Simulation summary

At the DFT-HSE06 level, NaICl2 [P6_3/mmc] shows a volume per atom of 33.1 Å3/atom.

At the DFT-PBEsol level, HgMg3S2Se2 [Pmm2] (remark: without LO-TO splitting) shows a highest-frequency Γ mode without LO–TO splitting of 355 1/cm.

According to DFT-r2SCAN, Ag2Te [P6_3/mmc] has a N(E) within ~0.2 eV of EF of 0.141 states/eV per atom.

At the MACE-MPA-0 (machine-learned potential) level, Cs2Ag2HfSe2S2 [C2] shows a Hill shear modulus of 12.09 GPa, an aggregate Young's modulus Y (VRH) of 30.70 GPa, a highest phonon frequency at q = 0 for the cell used in the calculation of 336.6 1/cm, a mixing energy relative to Cs2Ag2HfSe4 and Cs2Ag2HfS4 in the C222 structure of -1.829 meV atom⁻¹, a VRH Poisson's ratio of 0.269 and a polycrystalline longitudinal elastic wave velocity vl of 2.746 km/s.

According to DFT-PBEsol, Hg2SnGeAs4 [I-4] (remark: without LO-TO splitting) has a highest-frequency Γ mode without LO–TO splitting of 246 1/cm.

According to DFT-r2SCAN, RbK3Zn2As2H2 [Pm] (-3.6% strain applied along the [001] axis) has a unit-cell parameter a of 7.025 angstrom, a b lattice parameter of 4.191 angstrom, a unit-cell edge length c of 9.278 angstrom, a mass density of 3.118 g/cm3, a ⟨dNN⟩ of 2.335 angstrom and a d_min(As–first shell) of 2.416 angstrom.

According to DFT-r2SCAN, Na2LiLu3S6 [C2/m] has a formation energy of -2.12 eV/atom.

At the r2SCAN+D3(BJ)-ATM level, MgZn3Si4O12 [C2] shows a mean high-frequency relative permittivity of 2.498 and a n∞ (orientational average) of 1.581.

According to BLYP, Ca2Sc2O5 [P4/mmm] (remark: doubtful: the cell is unstable against strain in DFT) has a stiffness matrix element C11 of 147.9 GPa, a stiffness matrix element C12 of 177.0 GPa, a stiffness matrix element C13 of 61.24 GPa, a stiffness matrix element C33 of 157.6 GPa and a stiffness matrix element C44 of 30.68 GPa.

According to DFT-HSE06, Rh2Co3Ni [C2/m] (-1% strain applied along the [001] axis) has a volume per atom of 12.8 Å3/atom.

At the PET-OMAD-S (machine-learned potential) level, BaScAgS2Se [Cmcm] shows a formation energy of -1.51 eV/atom.

According to LDA (VWN), YLiSe2 [P-3m1] has a theoretical direct gap Eg,dir of 1.982 eV.

According to rigid-ion Morse (force field), rock-salt ZnO (-1% strain applied along the [001] axis) has a volume per atom of 9.0 Å3/atom. In experiments on unstrained ZnO (P63mc), the volume is 11.90 Å³/atom (293 K, diffraction).

At the DFT-PBEsol level, AlGa3P3Sb [P3m1] shows a stiffness matrix element C44 of 33.11 GPa, a VRH Poisson's ratio of 0.274, an empirical-model Hv of 5.873 GPa, a polycrystalline longitudinal elastic wave velocity vl of 5.431 km/s, an aggregate shear-wave velocity VS of 3.033 km/s and a Debye characteristic temperature from elastic data of 358.0 K.

At the PET-MAD-S 1.6 (machine-learned potential) level, Rb4Br3I [Cmmm] shows a volume per atom of 44.0 Å3/atom.

At the DFT (LDA) level, HfCo2Cu [P4/mmm] shows a stiffness matrix element C12 of 161.1 GPa, a stiffness matrix element C13 of 175.1 GPa, a stiffness matrix element C33 of 298.3 GPa, a stiffness matrix element C44 of 126.3 GPa, a highest spin moment of any atom of 0.309 μB and a VRH Poisson's ratio of 0.302.